The point defect Ga_Zn (site 4 of 5) in MgZn5O6 (Cm, no. 8) (1 in 15) was studied in GGA-PBEsol, where its computed widest band gap in the vicinity of the Fermi level equals 0.972 eV and its computed HOMO-LUMO gap equals 0.000 eV.

C15 CaAl2 was studied in PBE+D3(BJ), where its average DOS within approximately ±0.4 eV of the Fermi level equals 0.515 states/eV per atom.

ordered Si0.5Sn0.125Ge0.375 (P-43m, no. 215) was studied in GFN1-xTB (tight binding), where its shear sound speed (polycrystalline) equals 2.961 km/s and its Debye temperature ΘD from the average sound velocity equals 341.8 K.

A (110)-oriented surface of ordered PbS0.25Se0.75 (P4/mmm, no. 123) (15.1 Å film) was studied in GGA-PBE, where its ionization energy equals 4.4 eV.

Within GGA-PBE, V3NbO10 (Amm2, no. 38) is found to have a computed energy gap of 1.6 eV.

Within HSE, Sb substituting for W (next to 6 Se) in a sheet of W4Se7S (25% Sb) is found to have a computed HOMO-LUMO gap of 0.000 eV.

Ca2CuO2Cl2 (I4/mmm, no. 139) was studied in DFT-LDA, where its cell length a equals 3.786 angstrom, its unit-cell parameter c equals 14.54 angstrom, its calculated density equals 3.930 g/cm^3, its avg. NN distance rNN equals 2.276 angstrom and its shortest interatomic contact equals 1.893 angstrom. Experiment gives it a = 3.867, c = 15.041 Å (tetragonal K2NiF4-type, 300 K, diffraction).

A (010)-oriented surface of YSc5N6 (Cmmm, no. 65) (6.8 Å film) was studied in r²SCAN, where its avg. NN distance rNN equals 2.251 angstrom, its z_max − z_min of the slab's atomic positions equals 4.679 angstrom and its shortest interatomic contact equals 2.212 angstrom.

The (010) surface of VW (Cmmm) (11.0 Å film) was studied in DFT-LDA, where its average DOS within approximately ±0.2 eV of the Fermi level equals 0.879 states/eV per atom.

Within GGA-PBE, the (11-20) surface of Sn5SSe4 (R-3m) (8.4 Å film) (remark: doubtful: it includes the strain energy of another functional's geometry) is found to have a γ_surf of 0.2 J m⁻².

Within PET-OMAD-S (machine-learned potential), SnSi2Ge3 (Cmc21, no. 36) is found to have a VRH shear modulus G of 36.82 GPa, a Young's modulus (Voigt–Reuss–Hill average) of 93.13 GPa, a maximum zone-centre vibrational frequency of the computational cell of 393.0 1/cm, an enthalpy of mixing ΔH_mix from the P63mc end members SiGe and SnGe of 9.229 meV/atom, a Poisson's ratio (Voigt–Reuss–Hill average) of 0.265 and a HV (empirical estimate) of 5.560 GPa.

The neutral point defect v_Te in Na2Li2TeSe (R3m, no. 160) (24-atom cell, from the pure elements) was studied in SevenNet-l3i5 (machine-learned potential), where its formation energy equals 2.3 eV.

Within GGA-PBE, the neutral point defect Pd_i in RuPdSi4 (R-3m, no. 166) (24-atom cell) is found to have an average DOS within approximately ±0.4 eV of the Fermi level of 0.301 states/eV per atom.

Within GGA-PBE, SrCu4As2 (R-3m) is found to have an average DOS within approximately ±0.2 eV of the Fermi level of 0.224 states/eV per atom.

Within r²SCAN, the neutral point defect H_i in Cd2GeSiO6 (R3, no. 146) (40-atom cell) is found to have a maximum host-atom displacement of 0.731 angstrom.

Within GGA-PBE, YNi2B2C (I4/mmm, no. 139) is found to have an average DOS within approximately ±0.2 eV of the Fermi level of 0.477 states/eV per atom.